DFT results

compound & space group & case & experiment & functional & remark & theoretical minimum direct band gap [eV] \\
\hline
ordered Sc0.5In0.5N & P4/mmm & +1% uniaxial strain along [001] & - & GW (G0W0 from PBE) & - & 1.718 \\
Li2TaNbO6 & P4/m & at 6 GPa & - & HSE06@PBE & - & 4.169 \\
CaAl2HfO6 & R32 & - & - & HSE & - & 5.502 \\
mercury difluoride & Fm-3m & at 5 GPa & - & GW (G0W0 from PBE) & - & 2.651 \\
Pb2TiSnO6 & Pmm2 & -1.5% biaxial strain in the (100) plane & - & revPBE & - & 1.881 \\
ordered Ge0.3125Si0.6875 & Pm & - & - & GFN1-xTB (tight binding) & doubtful: the gap is so narrow that the bands may be crossed or inverted & 0.217 \\
tetragonal zirconium(IV) oxide & - & - & ZrO2 (tetragonal, P42/nmc): smallest direct gap = 5.87 eV (film, nanostructure, 5 nm layers in Al2O3 nanolaminate, Al2O3 absorption subtracted, optical transmission and reflection) & MS2 & - & 4.562 \\
ordered Cd0.75Zn0.25S & P3m1 & - & - & GLLB-SC & - & 2.558 \\
SiSe2 & Ibam & - & - & GW (G0W0 from PBE) & - & 3.136 \\
Cu2CaO2 & C2/c & on the lattice of Cu2PbO2 & - & GGA-PBE & - & 1.450 \\
Al2AsSb & R3m & +2% uniaxial strain along [11-20], other dimensions held & - & PBE0 & - & 1.589 \\
Sb2Se2Te & - & ultrathin sheet, +1.6% biaxial strain in its plane & - & GLLB-SC & - & 1.421 \\
LiAgTaNbO6 & C2 & - & - & GW (G0W0 from PBE) & - & 4.369 \\
Na2CuInP2 & P-4m2 & - & - & HSE03 & - & 0.589 \\
ordered In0.25Ga0.25Al0.5P & P-4m2 & - & - & GW (G0W0 from PBE) & - & 2.303 \\
stannite-type AZTS & - & - & - & GGA-PBE & - & 0.204 \\
cubic lanthanum aluminium oxide & Pm-3m & +1.6% biaxial strain in the (001) plane & unstrained LaAlO3 (perovskite, R-3c): band gap = 5.6 eV & GW (G0W0 from PBE) & - & 4.562 \\
Ge2N2O & Cmc21 & - & - & HSE06@PBE & - & 4.422 \\
Cd2ZnSeTe2 & Imm2 & - & - & HSE06@PBE & - & 1.292 \\
berndtite (stannic sulfide) & P-3m1 & -1% uniaxial strain along [1-100] & unstrained SnS2 (P-3m1): smallest direct gap = 2.88 eV (optical measurement) & PBE+D3(BJ) & - & 1.837 \\
hexagonal trisodium antimonide & P63/mmc & - & band gap = 1.1 eV (α) & HSE & - & 0.988 \\
ZnSnAl4O8 & C2/m & +1.5% biaxial strain in the (001) plane & - & HSE06@PBE & - & 2.125 \\
ZrSnC2 & P-4m2 & - & - & PBE+SOC & - & 0.665 \\
WMoSe2Te2 & P3m1 & -1% biaxial strain in the (0001) plane & - & HSE06@PBE & - & 1.809 \\